- rhombohedral Cu2NiRu(11-20) slab (R3m), d_slab = 3.9 Å: HSE03 (remark: doubtful: the cells may be in different spin or electronic states, so their differences needn't come from the stated change) net spin moment 0.6 μ_B/atom
- Eu3Bi2S4F4 (I4/mmm): r2SCAN+D3(BJ) net spin moment 1.6 μ_B/atom; vs expt.: saturation moment per atom 1.291 μB (polycrystal, saturation value of a Brillouin fit to M(H) at 5 K)
- HfCrN (P4/nmm), (100) surface, 9.3 Å film: DFT (LDA) (remark: doubtful) net spin moment 0.1 μ_B/atom
- cubic RuMnCrSb(110) slab (F-43m), d_slab = 4.3 Å: DFT-r2SCAN net spin moment 2.0 μ_B/atom
- monoclinic V2Ga2O7(110) slab (C2/m), d_slab = 9.7 Å: DFT-HSE06 net spin moment 0.2 μ_B/atom
- MgMnAu2 (Fm-3m), (110) surface, 6.8 Å film: DFT-r2SCAN net spin moment 1.1 μ_B/atom
- hexagonal AlCo3Sc2(10-10) slab (P63/mmc), d_slab = 8.7 Å: DFT-PBEsol (remark: doubtful: the cells may be in different spin or electronic states, so their differences needn't come from the stated change) net spin moment 0.1 μ_B/atom
- monoclinic Ir6MnTi5(001) slab (P2/m), d_slab = 13.2 Å: DFT-r2SCAN (remark: not the ground state) net spin moment 0.3 μ_B/atom
- orthorhombic Co3Fe2Mn(010) slab (Cmmm), d_slab = 4.0 Å: SOGGA net spin moment 2.3 μ_B/atom
- VO2 (I4/m): DFT (LDA) net spin moment 0.3 μ_B/atom
- cubic AlZnCoRh(110) slab (F-43m), d_slab = 4.1 Å: DFT-HSE06 net spin moment 0.5 μ_B/atom
- orthorhombic In2Co(010) slab (Fddd), d_slab = 4.7 Å: DFT-r2SCAN net spin moment 0.5 μ_B/atom